Simulation summary

Sc3In2N5 (space group C2/m, No. 12), Cd replacing In, x_Cd = 12.5% by DFT-HSE06 (remark: doubtful: the moment doesn't fit the electron count, so bands are partly filled on this k-mesh) → computed largest energy gap near the Fermi level 2.503 eV, computed energy gap between occupied and unoccupied states 0.000 eV, net magnetic moment of the simulation cell (spin only) 0.500 μB, largest atomic spin magnetic moment 0.080 μB
AlBN2 (space group P3m1, No. 156), biaxially strained by -2% in the ordered crystal's own (0001) plane by DFT-HSE06 → computed largest energy gap near the Fermi level 4.882 eV, computed energy gap between occupied and unoccupied states 4.882 eV
TiO2 (titanium dioxide) (space group Pnma, No. 62) by B3LYP → computed largest energy gap near the Fermi level 4.750 eV, computed energy gap between occupied and unoccupied states 4.750 eV [lab value: TiO2 (phase not stated): band gap = 3.0 eV (bulk)]
Al3GaO6 (space group R3, No. 146), Sn replacing Al (site 2 of 3), x_Sn = 16.7% by PBEsol0 (remark: doubtful: the moment doesn't fit the electron count, so bands are partly filled on this k-mesh) → computed largest energy gap near the Fermi level 2.895 eV, computed energy gap between occupied and unoccupied states 0.000 eV, net magnetic moment of the simulation cell (spin only) 0.778 μB, largest atomic spin magnetic moment 0.307 μB [lab value: Al3GaO6 (alloy, R-3c): band gap = 7.88 eV (film, XPS energy-loss onset)]
Al2PAs (space group P3m1, No. 156), Hg replacing Al (next to 3 As and 1 P), substituted fraction x = 1/18 by DFT-r2SCAN → computed largest energy gap near the Fermi level 1.767 eV, computed energy gap between occupied and unoccupied states 0.000 eV
Cd5HgSe2Te4 (space group P3m1, No. 156) by DFT-HSE06 → computed largest energy gap near the Fermi level 0.579 eV, computed energy gap between occupied and unoccupied states 0.579 eV
InGaSSe (space group P-6m2, No. 187) by HSE06@PBE → computed largest energy gap near the Fermi level 1.287 eV, computed energy gap between occupied and unoccupied states 1.287 eV
ZnMgSeTe (space group P3m1), neutral Te interstitial, 36-atom cell by rSCAN → computed largest energy gap near the Fermi level 1.089 eV, computed energy gap between occupied and unoccupied states 1.089 eV